DFT results

- ordered Na0.5Li0.5BaH3 (I4/mmm): SevenNet-l3i5 (machine-learned potential) V/N 13.9 A^3/atom
- TiTa2NbC4 (P-1): PBEsol V/N 10.7 A^3/atom
- HfTa2C3 (Immm): MACE-MPA-0 (machine-learned potential) V/N 11.5 A^3/atom
- ordered GeTe0.25Se0.75 (R3m): PBEsol V/N 23.1 A^3/atom
- RhCoCuNi (Pmm2): PET-OMat-S (machine-learned potential) V/N 12.1 A^3/atom
- Ga2AlN3 (I-4m2): AM05 V/N 11.2 A^3/atom
- cotunnite (plumbous chloride): PBEsol V/N 25.5 A^3/atom; vs measured: volume = 25.91 Å³/atom (diffraction)
- BeTiCTe (R3m): PBEsol V/N 15.0 A^3/atom